Calculated properties

1. double perovskite WCaSr2O6 (P21/c, no. 14): a hybrid's calculation of manganese's light (HSE06 ΔSCF on r2SCAN+U's structure, scaled to measurement) Mn²⁺ emission energy 1.93 eV